Computed values

Formula, experiment, Theory, Calculated band gap [eV]
wurtzite ZnO, band gap 3.4 eV (298 K), GW (G0W0 from PBE), 2.02
stishovite (SiO2), "optical gap 8.75 eV (single crystal, 290 K, optical absorption threshold)", HSE06@PBE, 7.53